Within a learned potential, Reuss's bound at 300 K, on a structure that the potential relaxed and DFT didn't, V₅B₃C [Cmcm] is found to have a Reuss bulk modulus at 300 K by a learned potential of 244.5 GPa.
Within a learned potential, Reuss's bound at 300 K, on a structure that the potential relaxed and DFT didn't, Zr5Sn3Si [P63/mcm] is found to have a Reuss bulk modulus at 300 K by a learned potential of 118.1 GPa.
Within a learned potential, Reuss's bound at 300 K, on a structure that the potential relaxed and DFT didn't, Na2Sr2PbO5 [C2] is found to have a Reuss bulk modulus at 300 K by a learned potential of 70.4 GPa.
Within a learned potential, Reuss's bound at 300 K, on a structure that the potential relaxed and DFT didn't, RuMgAs [P4/nmm] is found to have a Reuss bulk modulus at 300 K by a learned potential of 111.5 GPa.
InRh₂Dy [Fm3̄m] was studied in a learned potential, Reuss's bound at 300 K, on a structure that the potential relaxed and DFT didn't, where its Reuss bulk modulus at 300 K by a learned potential equals 141.1 GPa.
Within a learned potential, Reuss's bound at 300 K, on a structure that the potential relaxed and DFT didn't, CaKAsO₃ [P2₁3] is found to have a Reuss bulk modulus at 300 K by a learned potential of 38.7 GPa.
Within PET-OMAD, Reuss's bound at 300 K (on a structure that the potential relaxed and DFT didn't), Pd₂LiSi₂ [I4/mmm] is found to have a Reuss bulk modulus at 300 K by a learned potential of 83 GPa.
Within a learned potential, Reuss's bound at 300 K, on a structure that the potential relaxed and DFT didn't, MgNb2Ni3P3 [Pnma] is found to have a Reuss bulk modulus at 300 K by a learned potential of 185.9 GPa.
Within a learned potential, Reuss's bound at 300 K, on a structure that the potential relaxed and DFT didn't, D022 Al₃Ti [I4/mmm] is found to have a Reuss bulk modulus at 300 K by a learned potential of 103.8 GPa. Experiment gives it a bulk modulus of 97 GPa (ultrasonic pulse echo).
Th2Mo2C3 [C2/m] was studied in PET-OMat, Reuss's bound at 300 K, on a structure that the potential relaxed and DFT didn't, where its Reuss bulk modulus at 300 K by a learned potential equals 156.3 GPa.
Within a learned potential, Reuss's bound at 300 K, on a structure that the potential relaxed and DFT didn't, Zr5CdBi3 [P63/mcm] is found to have a Reuss bulk modulus at 300 K by a learned potential of 105.8 GPa.
Ta₂IrAlO₈ [Imm2] was studied in a learned potential, Reuss's bound at 300 K, on a structure that the potential relaxed and DFT didn't, where its Reuss bulk modulus at 300 K by a learned potential equals 243.8 GPa.
Within PET-OMat, Reuss's bound at 300 K, on a structure that the potential relaxed and DFT didn't, Tl₇Tm [Fm3̄m] is found to have a Reuss bulk modulus at 300 K by a learned potential of 28 GPa.
SnIn₃Cu₂ [Fmm2] was studied in PET-OMAD, Reuss's bound at 300 K, on a structure that the potential relaxed and DFT didn't, where its Reuss bulk modulus at 300 K by a learned potential equals 62.1 GPa.
SnNbScB₂ [P3m1] was studied in a learned potential, Reuss's bound at 300 K, on a structure that the potential relaxed and DFT didn't, where its Reuss bulk modulus at 300 K by a learned potential equals 153.5 GPa.
Ga₃Pd₅ [Cmmm] was studied in a learned potential, Reuss's bound at 300 K, on a structure that the potential relaxed and DFT didn't, where its Reuss bulk modulus at 300 K by a learned potential equals 161.2 GPa.